DFT results

ordered LiSn0.5Si0.5S2 (space group Cm, no. 8) | r2SCAN+rVV10 | total magnetic moment per atom: 0.0 μ_B/atom
KCo3O4 (space group Pmn2_1, no. 31) | r2SCAN+U | E_form: -1.3 eV/atom
KLiZnCl4 (space group I-4, no. 82) | r2SCANh | total magnetic moment per atom: 0.0 μ_B/atom
CuNi4O5 (space group I4/m, no. 87) | r2SCAN+rVV10 | density: 6.97 g/cm3 | cohesion energy: 4.89 eV/atom
Nd3Au3Bi4 (space group I-43d) | PBE (remark: 4f moments left out) | total magnetic moment per atom: 0.0 μ_B/atom
Rb2KInF6 (space group C2/c, no. 15) | r2SCAN | V/N: 21 Å^3/atom; vs lab value: Rb2KInF6 (Fm-3m): volume = 18.78 Å³/atom (298 K, diffraction)
Y3FeO6 (space group R3, no. 146) | r2SCAN | density: 5.23 g/cm3 | signed distance to the hull of all other phases (positive above): 115 meV per atom | cohesion energy: 6.63 eV/atom
AgHgSCl (space group P21/m) | r2SCAN | density: 5.88 g/cm3 | signed distance to the hull of all other phases (positive above): 42 meV per atom | cohesion energy: 2.31 eV/atom
Mn3Cu3GeAs2 (space group P4/nmm, no. 129) | r2SCAN | density: 7.19 g/cm3 | cohesion energy: 3.65 eV/atom | density of states at the Fermi level: 0.19 per eV per atom
SrAlSiN3 (space group P2_1, no. 4) | PBE0 | PBE0 band gap: 5.35 eV
Li3SbS4 (space group Pmn2_1, no. 31) | PBE | calculated smallest direct gap: 2.19 eV
KC3F (space group P-3m1) | r2SCAN+rVV10 | V/N: 14 Å^3/atom